Simulation summary

PBE+D3(BJ) run on RePtS4 (space group P2/m) finished: average volume per atom = 17.4 A^3/atom
MEAM (force field) run on MnFe2Co4Ni5 (space group Pmmm), at 12 GPa finished: average volume per atom = 10.7 A^3/atom
DFT (PBE) run on ordered Cd0.2Zn0.8S (space group R3m), +1.2% biaxial strain in the (10-10) plane finished: average volume per atom = 21.2 A^3/atom
DFT (PBE) run on tetragonal perovskite PbTiO3, +2.4% uniaxial strain along [001] finished: average volume per atom = 14.3 A^3/atom; vs measured: unstrained PbTiO3 (P4mm): volume 12.62 Å³/atom (298 K, diffraction)